## Li₈GeO₆ (R3̄)
GGA-PBE results
calculated smallest direct gap: 4.303 eV

## BaB₂ZrO₆ (R3̄), biaxially strained by -1% in the (0001) plane
GGA-PBEsol results
remark: doubtful
hole mass (harmonic mean over directions): 4.258 m_e

## LaB6 (Pm-3m)
MACE-MPA-0 (machine-learned potential) results
bulk modulus: 202 GPa
lab value: bulk modulus 173 GPa (CaB6 type)

## ordered Mg₀.₅Zn₀.₅O (P4/mmm)
WC results
volume: 9.6 Å³ per atom

## La₃YO₆ (Pm)
PBEsol+U results
calculated smallest direct gap: 3.920 eV

## Zr₂Ge₂PI (P4mm)
GGA-PBE results
density: 6.403 g/cm³
mean distance to the nearest neighbour: 2.751 Å
lattice constant a: 3.700 Å
lattice constant c: 9.200 Å
mean distance from the I site to its 5 nearest neighbours: 3.074 Å

## ordered Mg₀.₃₇₅Zn₀.₆₂₅O (Cm), biaxially strained by -1.5% in the (100) plane
rigid-ion Morse (force field) results
volume: 11.7 Å³ per atom

## TiPtNi₂Si₄ (Pm), +1.5% uniaxial strain parallel to [001]
PET-OMat-S (machine-learned potential) results
remark: doubtful: it relaxed to a cell whose proportions differ from the given one's by over 8%
volume: 13.9 Å³ per atom

## Sr2TiNbO6 (P4/mmm)
MACE-MPA-0 (machine-learned potential) results
remark: without LO-TO splitting
highest zone-center phonon: 643 cm⁻¹

## BaSrRuO4 (I4mm)
GGA-PBE results
remark: doubtful
largest spin moment on one atom: 0.432 μB

## BaCd₂Sb₂ (P3̄m1)
PET-MAD-S 1.6 (machine-learned potential) results
elastic constant C44: 14.85 GPa
Poisson's ratio (Hill average): 0.287
longitudinal speed of sound in a polycrystal: 3.262 km/s
transverse speed of sound in a polycrystal: 1.784 km/s
elastic Debye temperature: 185.2 K

## bismuthinite (Bi₂S₃) (Pnma)
PBE+D3(BJ) results
volume: 24.3 Å³ per atom
lab value: volume 24.91 Å³/atom (diffraction)

## BaCuTeF (P4/nmm)
SevenNet-l3i5 (machine-learned potential) results
volume: 23.5 Å³ per atom

## NiSi (Pmmn), +2.4% uniaxial strain along [010]
GGA-PBEsol results
lowest optical phonon at the zone centre (negative if imaginary): 171.4 cm⁻¹

## YScIn₂N₄ (Pmmm), +3% uniaxial strain parallel to [001]
GGA-PBEsol results
remark: without LO-TO splitting
highest zone-center phonon: 536 cm⁻¹

## CsNaCl2 (Cmcm)
r²SCAN results
electron effective mass: 0.43 electron masses

## Mn₃Ga (Pm3̄n)
GGA-PBE results
remark: not the ground state
lowest optical phonon at the zone centre (negative if imaginary): 119.7 cm⁻¹

## CoFe (Fd3̄m)
RPBE results
remark: doubtful: it includes the strain energy of another functional's geometry
energy relative to the R-3m order: 25.95 meV/atom

## Au5CuSn2 (Pmm2)
PET-OMat-S (machine-learned potential) results
remark: doubtful: it relaxed to a cell whose proportions differ from the given one's by over 8%
formation energy: -0.06 eV per atom

## zinc-blende AlP (F-43m), +1.12% shear strain between [110] and [001]
GGA-PBE results
energy relative to the unstrained cell: 0.495 meV/atom
shear stress: 0.670 GPa

## HoCoB₄ (Pbam)
GGA-PBE results
lattice constant a: 5.878 Å
lattice constant b: 11.39 Å
lattice constant c: 3.367 Å

## Hf2Nb3N5 (R-3m)
PET-OMAD-S (machine-learned potential) results
volume: 10.8 Å³ per atom

## LiLuCr₃O₈ (P3m1)
r²SCAN results
largest spin moment on one atom: 2.210 μB

## TiSiC2 (R3m)
GGA-PBEsol results
lattice constant a: 3.169 Å
lattice constant c: 15.99 Å
density: 3.580 g/cm³
mean distance to the nearest neighbour: 1.928 Å

## Sn6SiO8 (P63mc)
r²SCAN results
remark: doubtful: it includes the strain energy of another functional's geometry
formation energy: -1.71 eV per atom

## SnSi7 (R3)
DFT-LDA results
volume: 18.9 Å³ per atom

## HfMoN₂ (P6̄m2), at 9 GPa
LAK results
density of states within about 0.2 eV of the Fermi level: 0.223 states/eV per atom
mean Fermi velocity: 2.146 10⁵ m/s

## Pb4S2SeTe (R3m), -3% biaxial strain in the (0001) plane, other dimensions held
GGA-PBE results
energy relative to the unstrained cell: 19.34 meV/atom
mean in-plane stress, positive in tension: -3.658 GPa

## tetragonal MoB, +2% uniaxial strain parallel to [100]
PET-MAD-S 1.6 (machine-learned potential) results
energy relative to the unstrained cell: 4.561 meV/atom
uniaxial stress, positive in tension: 7.037 GPa

## In₂GaAlO₆ (R3), uniaxially strained by +2.25% along [0001], zero transverse strain
DFT-LDA results
calculated band gap: 1.62 eV

## LiLaW₂O₈ (I4̄)
HSE06@PBE results
calculated smallest direct gap: 5.965 eV

## Li₈HfO₆ (R3̄), +1.6% equibiaxial strain in (0001), other strain components zero
HSE06@PBE results
calculated band gap: 7.12 eV